We ran r²SCAN on LuAsS4 (I41/amd) and found that its calculated band gap is 0.27 eV. When Ge6Pb3Si8Sn3 (Pm) is calculated with PBE, the calculated band gap is 0.00 eV. We ran HSE06@PBE on GePbSSe(010) (Pmn2_1) (11.5 Å slab) and found that its calculated band gap is 1.02 eV. When a (110)-cut slab of sodium chloride (thickness ≈ 8 Å) is calculated with HSE06@PBE, the calculated band gap is 5.60 eV. When silicon dicarbide(10-11) (P-3m1) (11.9 Å slab) is calculated with r²SCAN, the calculated band gap is 0.00 eV. When hafnium oxide (Pbca) is calculated with HSE06@PBE, the calculated band gap is 5.79 eV. In the lab, HfO2 (phase not stated) shows a band gap of 5.68 eV. We ran PBE+D3(BJ) on WSTe (P63mc) and found that its calculated band gap is 0.51 eV. We ran PBE on GaInSe4Tl2 (I-42m) and found that its calculated band gap is 0.62 eV. When AgAsK2 (Cmcm) is calculated with HSE06, the calculated band gap is 1.68 eV. We ran HSE06 on the (001) surface of CsI3 (Pnma) (10.5 Å film) and found that its calculated band gap is 2.82 eV. In the lab, bulk CsI3 (Pnma) shows a band gap of 1.79 eV (single crystal). We ran PBE0@PBE on BaFLiTe(100) (P4/nmm) (4.5 Å slab) and found that its calculated band gap is 3.65 eV. When Nb3Zr(010) (Cmmm) (12.0 Å slab) is calculated with PBEsol, the calculated band gap is 0.00 eV. As measured, bulk Zr0.25Nb0.75 (alloy) has a band gap of 0 eV (metallic, no gap). We ran revPBE on Cd2S3Zn(100) (C2) (12.0 Å slab) and found that its calculated band gap is 1.85 eV. We ran HSE06 on rock-salt scandium nitride and found that its calculated band gap is 0.93 eV. When it is measured, the band gap is 0.9 eV. When the (110) surface of LiI (Fm-3m) (4.3 Å film) is calculated with r²SCAN, the calculated band gap is 4.56 eV. Experiment gives bulk LiI (NaCl structure, Fm-3m) a band gap of 6.1 eV. When GaInO3 (R32) is calculated with PBE0, the calculated band gap is 3.73 eV. In experiments on GaInO3 (β-Ga2O3 type, C2/m), the band gap is 3.3 eV (approximate).